{"formula": "CdZnW2O8", "sg": "P2", "xc": "PBE", "remark": "doubtful", "hole mass (harmonic mean over directions) [m_e]": 1.213}
{"formula": "Co5B2P", "sg": "I4/mcm", "xc": "PBE", "lattice constant a [Å]": 5.279, "lattice constant c [Å]": 10.50, "experiment": "a = 5.42, c = 10.2 Å (powder)"}
{"formula": "ordered GaAs0.75Sb0.25", "sg": "Amm2", "case": "at the lattice parameters of In4As3Sb", "xc": "mBJ", "computed band gap [eV]": 0.00, "experiment": "GaAs0.75Sb0.25 (alloy, F-43m): band gap = 1.08 eV (film, 300 K, photoemission)"}
{"formula": "beta-tetrabromosilane", "case": "uniaxial strain ∥ [001]: -0.75%", "xc": "rev-vdW-DF2", "electron effective mass [m_e]": 0.61}
{"formula": "magnesite (MgCO3)", "sg": "R-3c", "case": "+3.6% uniaxial strain along [11-20]", "xc": "PBE", "static dielectric constant": 7.6, "experiment": "unstrained MgCO3 (R-3c): static permittivity = 8.1 (291 K, at 200 kHz)"}
{"formula": "SiO2 (silicon dioxide)", "sg": "Fddd", "xc": "PBE", "hole mass (harmonic mean over directions) [m_e]": 2.381}
{"formula": "cubic perovskite lead metastannate", "case": "at a pressure of 4 GPa", "xc": "PBE", "volume [Å³/atom]": 13.6, "experiment": "PbSnO3 (Fd-3m) at ambient pressure: volume = 15.39 Å³/atom (diffraction)"}
{"formula": "GaY3N4", "sg": "P-43m", "xc": "PBEsol", "lowest optical phonon at the zone centre (negative if imaginary) [cm⁻¹]": 142.2}
{"formula": "cubic dititanium carbide", "case": "+3% (001) biaxial strain", "xc": "GFN1-xTB (tight binding)", "volume [Å³/atom]": 13.0}
{"formula": "InGaS3", "sg": "R3c", "xc": "PBE", "volume [Å³/atom]": 20.8}
{"formula": "HfSi5Ge5C", "sg": "Cm", "xc": "revPBE", "volume [Å³/atom]": 21.3}
{"formula": "Sc5Y2N7", "sg": "C2/m", "xc": "PET-OMAD-S (machine-learned potential)", "remark": "without LO-TO splitting", "highest zone-center phonon [cm-1]": 643}
{"formula": "ordered AlTe0.5S0.5", "sg": "Fmmm", "xc": "PET-OMat-S (machine-learned potential)", "volume [Å³/atom]": 25.5}
{"formula": "BaSrHfZrO6", "sg": "Pmmm", "xc": "LDA", "electron effective mass [m_e]": 0.47}
{"formula": "FeTe", "sg": "Cmme", "case": "+2.4% biaxial strain in the (001) plane", "xc": "rev-vdW-DF2", "density of states within about 0.4 eV of the Fermi level [states/eV per atom]": 0.829, "largest spin moment on one atom [μB]": 1.893, "energy relative to the unstrained cell [meV/atom]": 6.642, "mean in-plane stress, positive in tension [GPa]": 1.919, "experiment": "unstrained FeTe (P4/nmm): ordered moment = 2 μB (for Fe)"}
{"formula": "L12 PdCu3", "sg": "Pm-3m", "xc": "PW91", "remark": "doubtful", "mean Fermi velocity [10⁵ m/s]": 6.643}
{"formula": "WMoGeSi3", "sg": "P4mm", "case": "+2% (001) biaxial strain", "xc": "PBE", "density of states within about 0.2 eV of the Fermi level [states/eV per atom]": 0.111}
{"formula": "Pb2HfTiO6", "sg": "R3m", "case": "+1% (11-20) biaxial strain", "xc": "GLLB-SC", "computed smallest direct gap [eV]": 4.412}
{"formula": "ordered Cd0.75Hg0.25Te", "sg": "P3m1", "xc": "Stillinger-Weber (force field)", "remark": "without LO-TO splitting", "highest zone-center phonon [cm-1]": 202}
{"formula": "GeS (germanium monosulfide)", "sg": "Ibam", "xc": "PET-MAD-S 1.6 (machine-learned potential)", "remark": "doubtful: it includes the strain energy of another functional's geometry", "energy relative to the rocksalt structure [meV/atom]": -20.55}
{"formula": "Sr2TiRuO6", "sg": "I4/m", "xc": "AM05", "remark": "doubtful: the cells may be in different spin or electronic states, so their differences needn't come from the stated change", "density of states within about 0.2 eV of the Fermi level [states/eV per atom]": 0.361}
{"formula": "Ti2Nb3VN6", "sg": "Cm", "case": "-2% (001) biaxial strain", "xc": "PET-OMat-S (machine-learned potential)", "energy relative to the unstrained cell [meV/atom]": 14.47, "mean in-plane stress, positive in tension [GPa]": -11.67}
{"formula": "Pb2BiTaO6", "sg": "Pmm2", "xc": "PBE0", "computed band gap [eV]": 2.94}
{"formula": "L12 La3In", "xc": "PBEsol", "formation energy [eV/atom]": -0.33}